DFT results

ordered MgS$_{0.25}$Te$_{0.75}$ (Amm2, no. 38) was studied in PET-OMat-S (machine-learned potential), where its formation energy equals -0.97 eV/atom.
Within DFT-PBEsol, S2 Se4 Sn2 Ta1 (P3m1, no. 156) (remark: doubtful: it includes the strain energy of another functional's geometry) is found to have a formation energy of -0.46 eV/atom.
Ga3 N1 Sb2 (I$\bar{4}$m2, no. 119) was studied in DFT (LDA), where its density of states within about 0.2 eV of the Fermi level equals 0.314 states/eV per atom.
Ca1 Pb1 Sr2 Te4 (P2/m, no. 10) was studied in DFT-PBEsol, where its bulk modulus equals 39 GPa.
Within DFT-r2SCAN, Hf1 Sb1 Y1 (P4/nmm, no. 129) is found to have a resistivity from phonons at 300 K (in the basal plane) of 28.75 μΩ cm, a resistivity from phonons at 300 K (along c) of 101.3 μΩ cm, an electron-phonon coupling constant λ of 0.342 and an electrons' mean free path at 300 K of 4.937 nm.
Na2CdSnSe4 (I-4) was studied in DFT-PBEsol, where its volume equals 30.0 Å³/atom.
BeScAlSe4 (I-4) was studied in DFT (LDA) (remark: doubtful), where its hole mass (harmonic mean over directions) equals 2.581 m_e.
Within DFT-HSE06, In1 N1 Sc2 (P6$_{3}$/mmc, no. 194) is found to have a density of states within about 0.2 eV of the Fermi level of 0.431 states/eV per atom.
Br1 C1 N1 (Pmmn, no. 59) (at 4 GPa) was studied in HSE06+BSE, where its binding energy of the lowest direct exciton equals 1.520 eV, its energy of the lowest bright exciton equals 4.745 eV and its refractive index at 589 nm with excitons equals 1.969.
Al1 Bi1 O2 (C2/m, no. 12) was studied in DFT-HSE06, where its formation energy equals -1.86 eV/atom.
Al1 Ca3 In2 (Cmmm, no. 65) was studied in r²SCAN+rVV10, where its formation energy equals -0.45 eV/atom.
Cd3ZnSe4 (R3m) was studied in DFT-r2SCAN (remark: without LO-TO splitting), where its highest zone-center phonon equals 222 cm-1.
indium(I) sulfide (Cmcm, no. 63) (-3% (001) biaxial strain) was studied in DFT-PBEsol (remark: doubtful), where its energy relative to the unstrained cell equals 20.01 meV/atom.
Br2 Cl1 Na3 (P$\bar{3}$m1, no. 164) was studied in MACE-MPA-0 (machine-learned potential), where its bulk modulus equals 20 GPa.
Within DFT-r2SCAN, Cs2 F6 Rb1 Rh1 (R$\bar{3}$, no. 148) (remark: doubtful) is found to have an electron effective mass of 2.08 m_e.
Measurements on Cr3Pt (Pm-3n) at ambient pressure find a volume of 13.08 Å³/atom (diffraction). A15 Cr$_{3}$Pt (at 1.5 GPa) was studied in r²SCAN+SOC, where its volume equals 12.4 Å³/atom.
S3 Te1 V1 Zr1 (P3m1, no. 156) was studied in r²SCAN+D3(BJ), where its lowest optical phonon at the zone centre (negative if imaginary) equals 25.16 cm⁻¹.
Within DFT-r2SCAN, Co1 Ge4 Ni1 (Cmmm, no. 65) is found to have a lattice constant a of 7.928 Å, a lattice constant b of 7.907 Å, a lattice constant c of 3.211 Å, a density of 6.734 g/cm³, a mean distance to the nearest neighbour of 2.281 Å and a mean distance from Ni to its 6 nearest neighbours of 2.321 Å.
Within DFT-PBEsol, Al3 Ni1 Rh1 (Cmcm, no. 63) is found to have a formation energy of -0.69 eV/atom.
Within PET-OMAD-S (machine-learned potential), Be1 Bi2 Si1 (I$\bar{4}$2d, no. 122) is found to have a formation energy of 0.32 eV/atom.
Measurements on unstrained KTaO3 (Pm-3m) find a smallest direct gap of 4.15 eV (295 K, spectroscopic ellipsometry). cubic perovskite KTO (shear strain of +2.4% between the [110] and [001] directions) was studied in DFT-HSE06, where its computed smallest direct gap equals 4.078 eV.
Within SevenNet-l3i5 (machine-learned potential), ordered Mg$_{0.5}$Zn$_{3.5}$S$_{3}$O (P3m1, no. 156) is found to have a formation energy of -1.00 eV/atom.
Ti3Te2Se (R32) was studied in optB88-vdW (remark: without LO-TO splitting), where its highest zone-center phonon equals 274 cm-1.
Al1 Ga3 N3 Sb1 (R3m, no. 160) was studied in PET-OMat-S (machine-learned potential), where its volume equals 15.3 Å³/atom.